Task: estimate the PET-OMat-S (machine-learned potential) result for ZrVTe8 in P422.
Answer: C44 14.31 GPa

Q: What does MACE-MPA-0 (machine-learned potential) give for Cu2MgSiO4 in P-3m1?
A: The C44 is 38.01 GPa.

Task: estimate the PBE result for rock-salt tantalum carbide in Fm-3m.
Answer: C44 182.2 GPa, ν_VRH 0.222, longitudinal sound velocity vl (polycrystalline) 6.587 km s⁻¹, speed of sound (shear waves, polycrystal) 3.936 km s⁻¹ and ΘD (elastic) 581.4 K
Measurements on it find a C44 of 153 GPa (B1, single crystal, ultrasonics), a Poisson's ratio of 0.24 (experiment of Brown et al. 1966) and a Debye temperature of 616 K (calorimetric, per gram-atom basis, average or preferred value, low-temperature heat capacity).

Q: What does rigid-ion Morse (force field) give for MnZn5O6 in P3m1?
A: The C44 is 36.17 GPa, the ν_VRH is 0.385, the longitudinal sound velocity vl (polycrystalline) is 5.742 km s⁻¹, the speed of sound (shear waves, polycrystal) is 2.480 km s⁻¹ and the ΘD (elastic) is 364.6 K.

Q: What does PET-MAD-S 1.6 (machine-learned potential) give for ordered Na0.5Li0.5Cl in P4/mmm?
A: The C44 is 16.70 GPa, the ν_VRH is 0.246, the longitudinal sound velocity vl (polycrystalline) is 5.151 km s⁻¹, the speed of sound (shear waves, polycrystal) is 2.988 km s⁻¹ and the ΘD (elastic) is 366.0 K.

Task: estimate the SevenNet-l3i5 (machine-learned potential) result for Mg2SnPI3 in P4/mmm.
Answer: C44 19.10 GPa

Task: estimate the SevenNet-l3i5 (machine-learned potential) result for ordered MnP0.5As0.5 in P-6m2.
Answer: C44 90.58 GPa, ν_VRH 0.298, longitudinal sound velocity vl (polycrystalline) 5.232 km s⁻¹, speed of sound (shear waves, polycrystal) 2.806 km s⁻¹ and ΘD (elastic) 382.1 K

Task: estimate the MACE-MPA-0 (machine-learned potential) result for Mg3PdCu8 in P-4m2.
Answer: C44 50.92 GPa

Task: estimate the PET-OMat-S (machine-learned potential) result for Fe2Co3Ni3 in P4mm.
Answer: C44 130.5 GPa, ν_VRH 0.286, longitudinal sound velocity vl (polycrystalline) 5.727 km s⁻¹, speed of sound (shear waves, polycrystal) 3.135 km s⁻¹ and ΘD (elastic) 467.9 K

Task: estimate the PET-OMat-S (machine-learned potential) result for CoNi2Cu in P-6m2.
Answer: C44 66.18 GPa, ν_VRH 0.306, longitudinal sound velocity vl (polycrystalline) 5.659 km s⁻¹, speed of sound (shear waves, polycrystal) 2.991 km s⁻¹ and ΘD (elastic) 447.2 K

Task: estimate the PBEsol result for Pd in Fm-3m.
Answer: C44 78.19 GPa
Experiment gives Pd (Fm-3m) a C44 of 71.6 GPa (single crystal, 298 K).

Task: estimate the SevenNet-l3i5 (machine-learned potential) result for WTaGeSi3 in P4mm.
Answer: C44 103.4 GPa

Q: What does PBE give for In2AlSb3 in I-4m2 (remark: doubtful)?
A: The C44 is 27.32 GPa, the ν_VRH is 0.277, the empirical Vickers hardness estimate is 3.151 GPa, the longitudinal sound velocity vl (polycrystalline) is 3.692 km s⁻¹, the speed of sound (shear waves, polycrystal) is 2.050 km s⁻¹ and the ΘD (elastic) is 208.5 K.

Task: estimate the LDA result for GeSSe in P3m1.
Answer: C44 13.36 GPa and ν_VRH 0.346

Task: estimate the SevenNet-l3i5+D3(BJ) (machine-learned potential) result for Mg2TiHfO6 in R3.
Answer: C44 72.38 GPa, ν_VRH 0.289, longitudinal sound velocity vl (polycrystalline) 6.768 km s⁻¹, speed of sound (shear waves, polycrystal) 3.684 km s⁻¹ and ΘD (elastic) 552.7 K

Q: What does PET-OMat-S (machine-learned potential) give for NbFeZn2 in P4/mmm?
A: The C44 is 94.79 GPa, the ν_VRH is 0.320, the longitudinal sound velocity vl (polycrystalline) is 4.958 km s⁻¹, the speed of sound (shear waves, polycrystal) is 2.552 km s⁻¹ and the ΘD (elastic) is 347.8 K.

Q: What does Stillinger-Weber (force field) give for Cd5HgSe5Te in P3m1?
A: The C44 is 24.09 GPa.

Q: What does MACE-MPA-0 (machine-learned potential) give for Ru2Ni5Ge2Si2 in P3m1?
A: The C44 is 23.98 GPa, the ν_VRH is 0.392, the longitudinal sound velocity vl (polycrystalline) is 5.190 km s⁻¹, the speed of sound (shear waves, polycrystal) is 2.190 km s⁻¹ and the ΘD (elastic) is 314.4 K.

Task: estimate the MACE-MPA-0 (machine-learned potential) result for YSc2GaN4 in P4/mmm (lattice fixed to that of YSc2InN4).
Answer: C44 97.64 GPa, ν_VRH 0.228, longitudinal sound velocity vl (polycrystalline) 7.344 km s⁻¹, speed of sound (shear waves, polycrystal) 4.359 km s⁻¹ and ΘD (elastic) 614.3 K

Task: estimate the MACE-MPA-0 (machine-learned potential) result for CaTiO2Te in P4/mmm.
Answer: C44 3.67 GPa, ν_VRH 0.334, longitudinal sound velocity vl (polycrystalline) 5.096 km s⁻¹, speed of sound (shear waves, polycrystal) 2.544 km s⁻¹ and ΘD (elastic) 322.7 K

Q: What does PET-MAD-S 1.6 (machine-learned potential) give for HfGe5N8 in I-4?
A: The C44 is 111.5 GPa and the ν_VRH is 0.334.

Task: estimate the PET-MAD-S 1.6 (machine-learned potential) result for Tl2BC2 in I4/mmm.
Answer: C44 15.65 GPa

Q: What does PET-MAD-S 1.6 (machine-learned potential) give for SnGe7 in P3m1?
A: The C44 is 28.59 GPa.

Q: What does PBE give for L12 scandium trialuminide?
A: The C44 is 69.54 GPa, the ν_VRH is 0.189, the longitudinal sound velocity vl (polycrystalline) is 7.673 km s⁻¹, the speed of sound (shear waves, polycrystal) is 4.754 km s⁻¹ and the ΘD (elastic) is 603.4 K.
As measured, it has a Poisson's ratio of 0.201.